compound  space group  system  experiment  functional  remark  result
Si3C  R3m  at 5 GPa  -  PET-OMat-S (machine-learned potential)  -  cell volume per atom 14.2 Å³/atom
nickel  Fm-3m  spins ferromagnetic  Ni (Fm-3m): band gap = 0 eV (a metal, no gap)  PBEsol  -  calculated Eg 0.00 eV
chalcopyrite-type zinc germanium diphosphide  -  -  -  PBEsol  -  CBM effective mass 0.36 m_e
ordered In0.5Ga0.5N  R3m  -  -  PBEsol  -  a 3.350 Å; lattice parameter c 16.55 Å; mass density 6.583 g/cc; mean distance to the closest neighbouring atom 1.992 Å; min. N–1NN distance 1.919 Å; longest N–neighbour distance in the first coordination sphere 2.167 Å
PbSiC2  P-6m2  -  -  rev-vdW-DF2  -  elastic stiffness constant C44 3.76 GPa; Poisson's ratio (Voigt–Reuss–Hill average) 0.338
Fe5Co6Pt2Ni  P4mm  -  -  PET-OMat-S (machine-learned potential)  -  formation energy from the elements -0.06 eV/atom
Ba2BiNbO6  Pmm2  -  -  PBEsol  doubtful  CBM effective mass 1.55 m_e
Sn2C3Si3  Cm  +0.75% uniaxial strain along [001]  -  PET-OMat-S (machine-learned potential)  -  E_strain 0.519 meV per atom; σ (uniaxial, tension positive) 1.463 GPa
lead zirconate titanate 50/50  P4mm  -0.8% uniaxial strain along [100]  -  PBEsol  -  lattice parameter c 4.287 Å; mass density 7.983 g/cc; mean distance to the closest neighbouring atom 2.036 Å; min. Ti–1NN distance 1.758 Å; longest Ti–neighbour distance in the first coordination sphere 1.959 Å; average transverse strain 0.305 %
SiGe7  Pmm2  +1% biaxial strain in the (001) plane  -  LDA  -  calculated Eg 0.00 eV
europium titanium oxide  I4/mcm  +1.2% biaxial strain in the (001) plane  -  LDA  -  maximum atom-resolved spin moment 6.467 Bohr magnetons; E_strain 3.495 meV per atom; average in-plane stress (σxx + σyy)/2 (tensile > 0) 4.051 GPa
rosiaite-type lead metaantimonate  -  at 6 GPa  PbSb2O6 (P-31m) at ambient pressure: volume = 14.49 Å³/atom (diffraction)  revPBE  -  cell volume per atom 14.5 Å³/atom